Calculated properties

WC run on ZnSiO3 (R32) (remark: without LO-TO splitting) finished: highest-frequency Γ mode without LO–TO splitting = 803 1/cm
DFT-r2SCAN run on O3 Ti1 Y1 (P6₃/mmc) finished: density of states within about 0.2 eV of the Fermi energy = 0.441 states/eV per atom, spin polarization near the Fermi level = 55.40 %, maximum site-projected spin moment = 0.204 μB; vs expt.: O3 Ti1 Y1 (Pnma): ordered moment = 0.77 μB (powder, for Ti, low temperature, neutron diffraction)
DFT-PBEsol run on Sn3CGe2 (I-4m2) finished: density of states within about 0.2 eV of the Fermi energy = 0.166 states/eV per atom
DFT-PBE run on Ge1 Hg1 S1 Te1 (P4/mmm) finished: calculated band gap = 0.0 eV
DFT-PBE run on Co7 W1 (Pmm2) finished: largest Co–ligand distance in the first coordination shell = 2.651 angstrom
r²SCAN+D3(BJ) run on C2 S4 Zn1 (P2₁/c) finished: unit-cell parameter a = 6.288 angstrom, lattice parameter b = 6.100 angstrom, c-axis length = 7.579 angstrom, density ρ = 2.802 g/cm³, mean nearest-neighbor separation = 1.723 angstrom, cell angle beta (conventional cell) = 117.5 deg
DFT-PBEsol run on Ce3 O8 Zr1 (C2/c) finished: smallest separation between any zirconium atom and another atom = 2.097 angstrom
MACE-MPA-0 (machine-learned potential) run on Mo1 Si6 W2 (C222), ε_biax = +2.4% in the (100) plane finished: minimum optical phonon frequency ω_min at the Γ point (imaginary modes negative) = 108.8 1/cm
DFT-r2SCAN run on hcp nickel (P6₃/mmc) (remark: doubtful: it includes the strain energy of another functional's geometry) finished: energy relative to fcc = 43.05 meV atom⁻¹
DFT-r2SCAN run on Ca5 O6 Zn1 (P6̄m2), ε_biax = +3% in the (0001) plane finished: unit-cell parameter a = 4.067 angstrom, c-axis length = 13.78 angstrom, density ρ = 3.043 g/cm³, mean nearest-neighbor separation = 2.236 angstrom, shortest Zn–X distance (X in the first shell) = 2.094 angstrom, largest Zn–ligand distance in the first coordination shell = 2.348 angstrom
DFT (LDA) run on rutile TiO2 (P42/mnm), +1.5% biaxial strain in the (110) plane finished: (110) out-of-plane strain = -0.551 %
DFT-PBEsol run on Al1 C1 Mn1 V1 (P3m1), ordering with P3m1 symmetry, 33% of pairs unlike finished: total magnetic moment per atom = 0.4 μB per atom
DFT-PBEsol run on dicalcium cuprate (Immm), constrained to the Sr₂CuO₃ lattice finished: density of states within about 0.2 eV of the Fermi energy = 0.127 states/eV per atom
revPBE run on Br6 Cu1 K2 Pb1 (Fm3̄m) finished: formation energy per atom = -1.2 eV/atom
PBE+D3(BJ) run on S3 Sb4 Te3 (C2/m), uniaxial strain ∥ [001]: -1.2% finished: largest S–ligand distance in the first coordination shell = 3.091 angstrom, ⟨ε⊥⟩ = 0.376 %
HSE06@PBE run on Cs1 Na1 Se1 (F4̄3m) finished: calculated Eg^dir = 2.728 eV
MACE-MPA-0 (machine-learned potential) run on O7 Rh2 Sr3 (I4/mmm) finished: mean atomic volume = 14 A^3/atom
revPBE run on Hf1 O8 Ti3 (Pmmm) finished: calculated Eg^dir = 1.923 eV
PBE0@PBE run on B1 Ga1 In2 N4 (Pm) finished: calculated band gap = 2.4 eV
SevenNet-l3i5 (machine-learned potential) run on Mg3Zn4S3Se4 (Imm2), -4.5% biaxial strain in the (001) plane, other dimensions held finished: strain energy Es = 39.64 meV atom⁻¹, average in-plane normal stress (+ tensile, − compressive) = -6.647 GPa
PET-OMAD-S (machine-learned potential) run on Al2 Ga1 N1 P2 (I4̄m2) (remark: without LO-TO splitting) finished: highest-frequency Γ mode without LO–TO splitting = 500 1/cm
AM05 run on Br3 Cl3 K2 Mo1 (R3m) finished: calculated band gap = 0.0 eV
CHGNet 0.3.0 (machine-learned potential) run on LaIr2Si2 (I4/mmm) finished: mean atomic volume = 18 A^3/atom; vs expt.: volume = 17.18 Å³/atom (diffraction)
DFT (LDA) run on B2 N1 Sb1 (P6̄m2) finished: formation energy per atom = 1.5 eV/atom